With r2SCAN+rVV10, we obtain for UICl2 (Cmcm) a quadrupole coupling size (Cl) of 9.73 MHz and a highest NQR line (Cl) of 4.97 MHz. With DFT (r2SCAN), we obtain for ScHf4Ru5 (P4/mmm) a states at the Fermi level per eV per atom of its element (Sc 3d) of 0.22, a states at the Fermi level per eV per atom of its element (Hf 5d) of 0.16 and a states at the Fermi level per eV per atom of its element (Ru 4d) of 0.14. Calculations on MoFe2Ge3 (Pmc2_1) with DFT (r2SCAN) yield an electrons per atom (filled shells, Mo 4d) of 5.5, a band centre from the Fermi level (filled shells, Mo 4d) of -2.47 eV, an electrons per atom (filled shells, Fe 3d) of 6.8, a band centre from the Fermi level (filled shells, Fe 3d) of -2.70 eV, an electrons per atom (filled shells, Ge 4s) of 1.4 and a band centre from the Fermi level (filled shells, Ge 4s) of -9.02 eV. Calculations on Sr2CuZn2 (C2/m) with DFT (r2SCAN) yield a nearest neighbours (Cu–Zn) of 2.52 Å, a nearest neighbours (Sr–Zn) of 3.17 Å and a nearest neighbours (Sr–Cu) of 3.24 Å. Calculations on VFeRu (P-3m1) with DFT (r2SCAN) yield a site moments (V) of -0.36 μB and a site moments (Ru) of 0.49 μB. Calculations on V3FeRh2 (Cmmm) with DFT (r2SCAN) yield a resistivity times mean free path along worst axis of 24.7 ×10⁻¹⁶ Ω m². With hybrid DFT (HSE06), we obtain for Ba2Sc2O5 (P4/mmm) a computed least direct gap of 2.95 eV and a computed band gap with spin-orbit coupling of 2.95 eV. Calculations on ZrNiSiP (P4/nmm) with DFT (r2SCAN) yield a field gradient Vzz (Zr) of -0.42 ×10²¹ V/m², a field gradient's asymmetry (Zr) of 0.00, a quadrupole coupling size (Zr) of 1.77 MHz, a highest NQR line (Zr) of 0.530 MHz, a field gradient Vzz (Ni) of 2.94 ×10²¹ V/m² and a field gradient's asymmetry (Ni) of 0.00. With r2SCAN+rVV10, we obtain for BiHg4S2Cl5 (P2_1) a nearest neighbours (Hg–S) of 2.37 Å and a nearest neighbours (Bi–Cl) of 2.65 Å. With r2SCAN+rVV10, we obtain for C2H8FN4O4P (Cc) a volume of 9.0 Å³ per atom. Experiment gives it a volume of 9.40 Å³/atom (120 K, diffraction). Calculations on FeAl2Cl8 (C2/m) with r2SCAN+U+rVV10 yield a volume of 25.3 Å³ per atom. Calculations on K2RaSnTe4 (I-42m) with r2SCAN+rVV10 yield a bulk modulus of 20 GPa.